Calculated properties

r²SCAN+U run on MnNiLi₂O₄ (Imma) finished: site magnetic moment (max.) = 2.63 μ_B, magnetization = 0.17 T, energetic preference for ferromagnetism over the lowest-lying alternative ordering = -31 meV per magnetic atom
rev-vdW-DF2 run on Ba₂N (R3̄m) finished: ionisation energy of a free-standing layer = 3.10 eV, vacuum level difference across the freestanding monolayer = 0.00 eV, theoretical band gap increase from bulk to freestanding monolayer = 0.00 eV, 2D magnetization M2D of a freestanding layer = 0 μB per nm², layer exfoliation energy = 41.6 meV Å⁻²
the Hubbard-I limit (on PBEsol, with multiplets scaled to measurement) run on MgEu₂PBr₃ (P3̄m1) finished: f-ion valence in the Hubbard-I approximation = 2
derived from a Pourbaix diagram (r²SCAN, with tabulated energies of ions and oxides) run on Mo₃InSe₃ (P6₃/m) finished: maximum aqueous decomposition free energy per molybdenum atom between −0.2 and 0.2 V at pH 0 = 1.25 eV
r²SCAN+U run on tavorite-type Fe(SO4)(OH) (C2/c) finished: site magnetic moment (max.) = 4.02 μ_B, magnetization = 0.00 T, energetic preference for ferromagnetism over the lowest-lying alternative ordering = -72 meV per magnetic atom [measured: Fe(SO4)(OH) (Pnma): ordered moment 4.55 μB (for Fe, 4.2 K, neutron powder diffraction)]
r²SCAN+rVV10 run on HgAgSbSe₃ (Cmc2₁) finished: atomic volume = 26.5 Å3/atom
r²SCAN+rVV10 run on AuCsClF₂ (I4/mmm) finished: heat of formation = -1.70 eV atom⁻¹
r²SCAN+rVV10 run on Li3Mg2Fe2N4 (C2) finished: heat of formation = -0.50 eV atom⁻¹
r²SCAN+rVV10 run on SrSb₂O₄ (C2/c) finished: net magnetization = 0.00 μB/atom
r²SCAN+U run on hexagonal perovskite Fe₂Ba₃TeO₉ finished: E(lowest collinear) − E(noncollinear) = 0.0 meV per magnetic atom, energy lowering due to spin noncollinearity with the structure frozen = 0.0 meV per magnetic atom, energy gain of noncoplanar order over the lowest coplanar or collinear state = 0.0 meV per magnetic atom, energy gain ΔE of the lowest spin order identified, collinear or noncollinear, vs. the candidate's own order = 0.0 meV per magnetic atom, net magnetization per magnetic atom after relaxation of the spin directions = 0.00 μ_B, magnetisation μ₀M with spins free to rotate = 0.00 T
r2SCAN meta-GGA run on Th2ZrO6 (Immm) finished: atomic volume = 13.4 Å3/atom
r2SCAN meta-GGA run on NiTiB (Pnma) finished: heat of formation = -0.67 eV atom⁻¹